Computed values

## MgAl10O16 (space group R3m), +1.6% uniaxial strain along [1-100], other dimensions held
DFT-HSE06 results
calculated band gap: 6.43 eV

## BaAg2SiSe2Te2 (space group Fmm2)
HSE12s results
calculated band gap: 1.39 eV

## TaMnCoAl (space group F-43m), +2.4% biaxial strain in the (110) plane
DFT-HSE06 results
calculated band gap: 1.19 eV

## Zn3V2O8 (space group R-3m), +2% biaxial strain in the (0001) plane
optPBE-vdW results
calculated band gap: 2.93 eV
expt.: unstrained Zn3V2O8 (Cmce): band gap 2.96 eV (powder, UV-vis absorption edge with integrating sphere)

## MoP2 (space group Cmc2_1), -0.8% biaxial strain in the (001) plane
DFT-HSE06 results
calculated band gap: 0.00 eV
expt.: unstrained MoP2 (orthorhombic Cmc21): band gap 0 eV (metallic, no gap)

## InCuTiCl6 (space group P312), +0.75% biaxial strain in the (0001) plane
r2SCAN0 results
calculated band gap: 2.27 eV

## ordered Sn0.5Ge0.5S0.25Se0.75 (space group I4/mmm), at 1 GPa
DFT-HSE06 results
calculated band gap: 0.00 eV

## ordered CdSe0.125Te0.875 (space group Pmm2), on the lattice of Hg8SeTe7
DFT-HSE06 results
calculated band gap: 1.39 eV

## FeSi2 (space group C2/m)
r2SCAN+rVV10 results
calculated band gap: 0.00 eV
expt.: FeSi2 (β, Cmce): band gap 0.85 eV (direct, approximate)

## In2NbSbO8 (space group P2)
WC results
calculated band gap: 2.32 eV

## MgBi2Te4 (space group R-3m)
optPBE-vdW results
calculated band gap: 0.69 eV

## YZrSbO6 (space group P312)
DFT-HSE06 results
calculated band gap: 5.09 eV